Calculated properties

[G0W0 with the Wannier-Mott model (from r²SCAN)] GeAsSe [Pnna] (remark: estimated for the indirect exciton, with the direct one at 2.59 eV, and with the binding by the Wannier-Mott model): computed optical bandgap at the G0W0/BSE level = 2.49 eV
[G0W0 with the Bethe-Salpeter equation (from r²SCAN)] MgAl2O4 spinel [Fd-3m]: computed optical bandgap at the G0W0/BSE level = 8.20 eV, lowest direct excitonic transition energy from G₀W₀ and the Bethe–Salpeter equation = 8.20 eV, computed binding energy of the exciton associated with the optical gap = 0.57 eV
[G0W0 with the Bethe-Salpeter equation (from r²SCAN)] Y4Al4O11 [P1] (remark: estimated for the indirect exciton, with the direct one at 3.34 eV): computed optical bandgap at the G0W0/BSE level = 3.13 eV
[G0W0 with the Wannier-Mott model (from r²SCAN)] ordered Cd0.25Zn0.75S [P-43m] (remark: with the binding by the Wannier-Mott model): computed optical bandgap at the G0W0/BSE level = 3.21 eV, lowest direct excitonic transition energy from G₀W₀ and the Bethe–Salpeter equation = 3.21 eV [observed: Cd0.25Zn0.75S (alloy, P63mc): band gap = 3.2 eV (film, optical absorption)]
[G0W0 with the Wannier-Mott model (from r²SCAN)] HgCd3Se4 [P-43m] (remark: with the binding by the Wannier-Mott model): computed optical bandgap at the G0W0/BSE level = 1.13 eV, lowest direct excitonic transition energy from G₀W₀ and the Bethe–Salpeter equation = 1.13 eV
[G0W0 with the Bethe-Salpeter equation (from r²SCAN)] InB3O6 [C2] (remark: estimated for the indirect exciton, with the direct one at 6.20 eV): computed optical bandgap at the G0W0/BSE level = 5.83 eV
[G0W0 with the Bethe-Salpeter equation (from r²SCAN)] Sr2SiO4 [Pnma]: computed optical bandgap at the G0W0/BSE level = 5.59 eV, lowest direct excitonic transition energy from G₀W₀ and the Bethe–Salpeter equation = 5.67 eV, computed binding energy of the exciton associated with the optical gap = 0.81 eV
[G0W0 with the Bethe-Salpeter equation (from r²SCAN)] K2Cd2O3 [P2_1/c]: computed optical bandgap at the G0W0/BSE level = 1.96 eV, lowest direct excitonic transition energy from G₀W₀ and the Bethe–Salpeter equation = 1.96 eV, computed binding energy of the exciton associated with the optical gap = 0.19 eV